Simulation summary

crystal, symmetry, system, functional, remark, result, experimental value
Ta2CrMn2Fe, C2/m, -, GGA-PBEsol, -, density of states N(E) averaged over approximately EF ± 0.2 eV 1.305 states/eV per atom; near-EF spin polarization -11.98 %; Voigt–Reuss–Hill shear modulus 93.11 GPa; Young's modulus (Voigt–Reuss–Hill average) 248.5 GPa; highest spin moment of any atom 1.134 μ_B; Hill-averaged Poisson ratio 0.335, -
K2AuH5, I4mm, -, r²SCAN, -, electron effective mass 0.73 m_e, -
Hf2NbSn, P4/mmm, -, HSE, -, K0 129 GPa, -
GaAl2N3, P63mc, at a pressure of 16 GPa, M06-SX, -, theoretical Eg (direct) 5.604 eV, "GaAl2N3 (alloy, P63mc): band gap = 4.87 eV (film, optical transmittance and reflectance)"
rock-salt lutetium monoselenide, -, -, GGA-PBEsol, -, volume per atom 21.4 Å³ per atom, volume = 21.67 Å³/atom (diffraction)
WRu3In2, P4/mmm, -, PET-OMat-S (machine-learned potential), -, lowest optical phonon frequency at Γ (imaginary shown as negative) 76.53 cm-1, -
LaSc3O6, R-3, at the lattice parameters of YSc3O6, HSE, -, theoretical Eg (direct) 5.877 eV, -
Ta3V3CN2, P3m1, -, PET-OMAD-S (machine-learned potential), -, K0 241 GPa, -
Zr2WN3, Immm, -, HSE, -, volume per atom 11.2 Å³ per atom, -
Mo2CSi, Imm2, -, PET-MAD-S 1.6 (machine-learned potential), without LO-TO splitting, top zone-centre optical mode 588 cm-1, -
InAlAsSb, Pmm2, "[010] axis strained by +2.4%, remaining dimensions unchanged", GGA-PBEsol, -, theoretical E_gap 0.00 eV, -
magnesium metasilicate post-perovskite, Cmcm, -, PET-OMat-S (machine-learned potential), without LO-TO splitting, top zone-centre optical mode 786 cm-1, "MgSiO3 (R-3): highest zone-centre phonon = 802 cm⁻¹ (powder, 293 K, Raman spectroscopy)"
Ba2ZrPtO6, Fm-3m, -, WC, -, theoretical Eg (direct) 1.563 eV, -
RbAs, Cmcm, -, GGA-PBEsol, -, volume per atom 34.2 Å³ per atom, RbAs (P212121): volume = 34.27 Å³/atom (diffraction)
tetragonal magnesium hydride, -, at a pressure of 3 GPa, r²SCAN, without LO-TO splitting, top zone-centre optical mode 1612 cm-1, -
zircon-type lutetium orthovanadate, I41/amd, biaxially strained by +0.8% in the (001) plane, HSE06+BSE, doubtful, ground-state direct-exciton binding energy 1.101 eV; n_BSE(589 nm) 2.164, -
MgBe2ZnS4, P-42m, "under biaxial strain of +2% in the (001) plane, other dimensions fixed", GGA-PBEsol, -, strain energy 7.124 meV per atom; mean in-plane normal stress in the tension-positive convention 3.170 GPa, -
In2SnTe, I-42d, -, r²SCAN, -, volume per atom 36.6 Å³ per atom, -
Ca2Pd3Zn, R-3m, -, HSE, -, density of states N(E) averaged over approximately EF ± 0.2 eV 0.251 states/eV per atom, -
CdN6, C2, -2.4% [100] uniaxial strain, r²SCAN, -, theoretical E_gap 2.63 eV, -
L12 MnNi3, -, -1% [001] uniaxial strain, HISS, -, theoretical E_gap 0.00 eV, "unstrained MnNi3 (ordered fcc, Pm-3m): band gap = 0 eV (metallic, no gap)"
ordered In0.25Al0.75As, Amm2, -, r²SCAN, -, lowest optical phonon frequency at Γ (imaginary shown as negative) 54.71 cm-1; Tr(κL)/3 at 300 K 29.51 W/mK; direction-averaged lattice contribution to the thermal conductivity at 300 K with every element isotopically pure 29.56 W/mK, -
ZrV3B8, P6/mmm, -, TM, -, volume per atom 8.3 Å³ per atom, -
MgHgZn2Se4, R3m, on the lattice of MgHgZn2S4, r²SCAN, -, theoretical E_gap 1.18 eV, -
B2 NiMn, Pm-3m, +1.5% uniaxial strain along [111], r2SCAN+SOC, -, net magnetization 2.41 μ_B/atom, -
AlB2-type niobium diboride, -, -, PBEsol+DMFT, -, largest lasting magnetic moment of any d shell in the paramagnetic regime 0.000 μ_B; highest instantaneous on-site magnetic moment of the d electrons 1.677 μ_B; mass enhancement factor 1.064, -
Cs2VI3F, Immm, -, AM05, -, formation energy -1.58 eV per atom, -
NaAg3Li2Sb2, P3m1, -, GGA-PBEsol, -, formation energy -0.24 eV per atom, -
Ba4BiAsO8, Cmmm, "[100] axis strained by +1.5%, remaining dimensions unchanged", HSE, -, average nearest-neighbor distance 2.195 Å; distance from bismuth to the closest atom in its first coordination shell 2.300 Å; distance from bismuth to the furthest atom in its first coordination sphere 2.325 Å, -
TiCuCoAl, F-43m, -, r²SCAN, "doubtful: a missing or small moment may come from starting with too little spin, or none", volume per atom 12.7 Å³ per atom, -
chalcopyrite CuAlSe2, I-42d, "+2% biaxial strain in the (100) plane, other dimensions held", GGA-PBEsol, doubtful, average ε∞ 8.580; direction-averaged n(0) 2.929, "unstrained CuAlSe2 (I-42d): electronic permittivity = 6.3 (298 K, from refractive index squared); unstrained CuAlSe2 (chalcopyrite, I-42d): refractive index = 2.6"
potassium tetrachloroplatinate(II), P4/mmm, -, GGA-PBEsol, -, Voigt–Reuss–Hill shear modulus 8.24 GPa; Young's modulus (Voigt–Reuss–Hill average) 20.74 GPa; elastic modulus C11 30.61 GPa; elastic modulus C12 6.05 GPa; elastic modulus C13 7.90 GPa, -